We ran LAK on cubic perovskite barium tin oxide and found that its isotropic shear modulus μ (Hill approximation) is 102.0 GPa, its E_Hill is 251.6 GPa, its C11 is 280.8 GPa, its C12 is 95.49 GPa and its C44 is 108.7 GPa. Experiment gives it a shear modulus of 99.9 GPa (cubic, ceramic, 298 K, about 95% dense) and a Young's modulus of 244 GPa (powder, ultrasonic pulse-echo).

When Al1 Ga1 O6 Zn3 (No. 160) is calculated with SevenNet-0 (machine-learned potential), the volume is 11 A^3/atom.

We ran MACE-MPA-0 (machine-learned potential) on Cu1 O4 Zn3 (No. 156) and found that its C44 is 25.58 GPa, its Poisson's ratio (Hill) is 0.388, its vL (polycrystal) is 5.567 km s⁻¹, its polycrystalline transverse sound velocity is 2.381 km s⁻¹ and its elastic Debye temperature θD is 347.4 K.

We ran optB88-vdW on Hf1 S1 Si1 (No. 129) (remark: without LO-TO splitting) and found that its highest optical phonon frequency at Γ is 335 1/cm.

When YSc2N3 (P-3m1) (-1.6% uniaxial strain along [1-100]) is calculated with PET-OMAD-S+D3(BJ) (machine-learned potential), the volume is 12 A^3/atom.

We ran PBEsol on Ni1 Ru1 (No. 221) (in the unit cell of NiAl) and found that its mean density of states in a window of roughly ±0.2 eV centred on EF is 1.096 states/eV per atom, its average Fermi velocity is 4.336 10⁵ m/s, its largest atomic spin magnetic moment is 0.000 μ_B, its orientationally averaged unscreened plasma frequency is 7.561 eV and its direction-averaged ρλ is 4.623 10⁻¹⁶ Ω m².

When As1 Br2 Rb1 Sn2 (No. 187) (in the unit cell of RbPb2AsBr2) is calculated with PET-OMat-S (machine-learned potential), the isotropic shear modulus μ (Hill approximation) is 9.05 GPa, the E_Hill is 23.76 GPa, the C11 is 30.08 GPa, the C12 is 16.12 GPa, the C13 is 13.28 GPa and the C33 is 46.72 GPa.

We ran PBE on cubic potassium hexabromorhenate(IV) (No. 225) (biaxially strained by +1% in the (111) plane) (remark: not the ground state) and found that its net spin moment is 0.3 μB per atom.

When O4 V1 W1 (No. 14) is calculated with MACE-MPA-0 (machine-learned potential) (remark: without LO-TO splitting), the highest optical phonon frequency at Γ is 647 1/cm.

When indium(II) telluride (InTe) (No. 187) (biaxially strained by -0.75% in the (0001) plane) is calculated with PBE+D3(BJ), the ε⊥ (normal to the (0001) plane) is 0.568 %.

We ran PET-MAD-S 1.6 (machine-learned potential) on technetium mononitride (TcN) (No. 194) and found that its formation energy is 0.0 eV per atom.

We ran PBEsol on wurtzite beryllia (biaxially strained by +2.4% in the (10-10) plane) and found that its c lattice constant is 4.483 Å, its volumetric mass density is 2.908 g/cm3, its mean nearest-neighbor separation is 1.649 Å, its shortest Be nearest-neighbour distance is 1.649 Å, its first-shell Be bond distance (max.) is 1.688 Å and its ε⊥ (normal to the (10-10) plane) is -1.124 %. Experiment gives unstrained BeO (bromellite, P63mc) a density of 3.02 g/cm³. Experiment gives unstrained BeO (hexagonal, P63mc) a = 2.7, c = 4.384 Å.

When Ge1 O6 Sn1 Zn2 (No. 146) (biaxially strained by +0.75% in the (10-10) plane) is calculated with PBEsol, the computed band-gap energy is 1.3 eV.

We ran PBE on oP10-iron tetraboride and found that its volume is 7 A^3/atom. Experiment gives FeB4 (Pnnm) a volume of 7.28 Å³/atom (diffraction).

When an isolated sheet of Sb1 Sc1 Se1 Te2 (+1% uniaxial strain along the shortest lattice vector) is calculated with HSE06, the computed Eg^dir is 1.310 eV.

When Cd1 Ge1 O4 Zn2 (No. 6) is calculated with PBEsol, the volumetric mass density is 6.135 g/cm3, the mean nearest-neighbor separation is 1.961 Å, the a-axis length is 5.387 Å, the cell length b is 3.130 Å, the c lattice constant is 6.186 Å and the lattice parameter β (conventional cell) is 99.80 °.

When O6 Si2 Sn1 (No. 21) (biaxially strained by +1.5% in the (100) plane) is calculated with rigid-ion Morse (force field), the volume is 17 A^3/atom.

We ran vdW-DF-cx on strontium dioxide (SrO2) (No. 139) and found that its electron effective mass is 1.02 mₑ.

When TiPtSi (Pnma) (+2% biaxial strain in the (001) plane) is calculated with MACE-MPA-0 (machine-learned potential), the elastic strain energy is 10.20 meV/atom and the average in-plane stress (σxx + σyy)/2 (tensile > 0) is 5.185 GPa.

We ran PBEsol on Co8 Mo3 Ti1 (No. 115) and found that its volume is 12 A^3/atom.

We ran PBE on O6 Si2 Ti1 (No. 21) and found that its first-shell Si bond distance (max.) is 1.634 Å.

We ran PBE on hexagonal Mg2Ni (No. 180) (at p = 20 GPa) and found that its a-axis length is 4.859 Å, its c lattice constant is 12.36 Å, its volumetric mass density is 4.230 g/cm3, its mean nearest-neighbor separation is 2.481 Å, its shortest Ni nearest-neighbour distance is 2.430 Å and its first-shell Ni bond distance (max.) is 2.523 Å. In the lab, Mg2Ni (Mg2Ni type, P6222) at ambient pressure shows a density of 3.46 g/cm³. In the lab, Mg2Ni (P6222) at ambient pressure shows a = 5.216, c = 13.2 Å.

When ordered GaSb0.75As0.25 (No. 8) (biaxially strained by -1% in the (001) plane) is calculated with BLYP+D3, the computed band-gap energy is 0.0 eV. Experiment gives unstrained GaSb0.75As0.25 (alloy, F-43m) a band gap of 0.68 eV (polycrystal, 300 K, optical).

When Ge1 Si2 (No. 164) (biaxially strained by +1% in the (0001) plane) is calculated with r2SCAN, the volume is 21 A^3/atom.

We ran PET-MAD-S 1.6+D3(BJ) (machine-learned potential) on PtS2 (P-3m1) (-0.8% uniaxial strain along [1-100]) (remark: doubtful: it relaxed to a cell whose proportions differ from the given one's by over 8%; without LO-TO splitting) and found that its highest optical phonon frequency at Γ is 354 1/cm. In experiments on PtS2 (P-3m1), the highest zone-centre phonon is 343 cm⁻¹ (film, Raman).

When Li1 O6 Sr3 Ta1 (No. 167) is calculated with PBE, the isotropic shear modulus μ (Hill approximation) is 47.40 GPa, the E_Hill is 121.2 GPa, the C11 is 163.6 GPa, the C12 is 74.12 GPa and the C13 is 42.43 GPa.

We ran GW (G₀W₀@PBE) on rutile hafnium dioxide and found that its computed band-gap energy is 5.6 eV. When HfO2 (phase not stated) is measured, the band gap is 5.68 eV.

We ran PBEsol on Mo1 N2 V1 (No. 123) and found that its volumetric mass density is 7.845 g/cm3, its mean nearest-neighbor separation is 2.099 Å, its a-axis length is 2.968 Å, its c lattice constant is 4.202 Å and its Mo-site bond length averaged over the 6 nearest neighbours is 2.100 Å.

We ran AM05 on Al1 In2 N4 Sc1 (No. 8) (under uniaxial strain of +2% in the [100] direction) and found that its volume is 14 A^3/atom.

When Gd2 Mg1 Si2 (No. 127) is calculated with PBE+U, the largest atomic spin magnetic moment is 6.940 μ_B.

When Mn2FeCoP2 (Pmc21) is calculated with PBE, the largest atomic spin magnetic moment is 2.670 μ_B.

When silver(I) chloride (AgCl) (No. 216) is calculated with PBEsol (remark: doubtful), the ε∞ (isotropic average) is 4.211 and the directionally averaged long-wavelength refractive index is 2.052. Measurements on AgCl (Fm-3m) find an electronic permittivity of 3.92 (298 K) and a refractive index of 2.0638 (at 600 nm, 297.05 K).